{"formula": "beta-silicon nitride", "sg": "P6_3/m", "case": "Ir_i, net magnetization 1 μB (q = -2), 0 μB (q = -3), metastable geometry for q = -3", "xc": "HISS", "remark": "one charge is never the lowest (negative U); such values missed their lab check", "emission FWHM at 0 K for hole capture in charge state -3 [eV]": 0.56}
{"formula": "BePd2", "sg": "I4/mmm", "xc": "DFT (r2SCAN)", "length of lattice vector a [Å]": 2.7541, "lattice parameter c [Å]": 9.7928, "experiment": "a = 2.75, c = 9.715 Å (295 K, powder X-ray diffraction)"}